PBEsol gives LiVO2 [P4/mmm] (remark: not the ground state) an elastic constant C12 of 216.4 GPa, an elastic constant C13 of 82.15 GPa, an elastic constant C33 of 606.3 GPa, an elastic constant C44 of 139.3 GPa, a largest spin moment on one atom of 1.083 μB and a Poisson's ratio (Hill average) of 0.328.
optB88-vdW gives ScNbPS2 [R3m] a density of states within about 0.2 eV of the Fermi level of 0.489 states/eV per atom.
rigid-ion Morse (force field) gives Sn2GeSiO8 [Pmmm] ([010]–[100] shear strain: +1.5%) an energy relative to the unstrained cell of 1.159 meV/atom and a shear stress of 2.378 GPa.
LDA gives Li2TaVO6 [C2/m] (at the lattice parameters of Li2TaNbO6) a mean distance to the nearest neighbour of 1.872 Å and a mean distance from the V site to its 6 nearest neighbours of 1.916 Å.
RPBE predicts that CsCaI2Br [Pmmm] (-1% equibiaxial strain in (001)) has an energy relative to the unstrained cell of 0.904 meV/atom and a mean in-plane stress, positive in tension of -0.292 GPa.
PBE predicts that KLaTi2O6 [P4/mmm] (remark: doubtful) has a hole mass (harmonic mean over directions) of 1.485 m_e.
optB88-vdW predicts that aluminum antimonide [F-43m] has a Poisson's ratio (Hill average) of 0.254, a Vickers hardness (empirical estimate) of 4.346 GPa, a longitudinal speed of sound in a polycrystal of 4.655 km/s, a transverse speed of sound in a polycrystal of 2.673 km/s and an elastic Debye temperature of 282.4 K. When it is measured, the Poisson's ratio is 0.268 (isotropic average of measured elastic constants), the Knoop hardness is 413 kgf/mm² (zincblende, 300 K), the longitudinal speed of sound is 4.85 km/s (298 K), the transverse speed of sound is 2.84 km/s and the Debye temperature is 292 K (zincblende, 300 K).
PBEsol predicts that Nb2VN3 [Immm] has a net moment of 0.1 μB per atom.
GFN1-xTB (tight binding) predicts that inverse spinel magnesium gallate [Imma] (uniaxial [010] strain of -2.4%) has an energy relative to the unstrained cell of 2.899 meV/atom and a uniaxial stress, positive in tension of -3.750 GPa.
PBE predicts that Ni5AuSn2 [Amm2] has a volume of 14 Å³ per atom.
r2SCAN gives YAgSTe [Pmm2] (-2% biaxial strain in the (001) plane) a mean electron mass of 0.45 electron masses.
PBEsol predicts that 2H-aluminum phosphide has an elastic constant C13 of 45.45 GPa, an elastic constant C33 of 172.3 GPa, an elastic constant C44 of 36.10 GPa, a Poisson's ratio (Hill average) of 0.282, a Vickers hardness (empirical estimate) of 6.690 GPa and a longitudinal speed of sound in a polycrystal of 7.870 km/s. Experimentally, AlP (zincblende, F-43m) has a Knoop hardness of 500 kgf/mm² (300 K).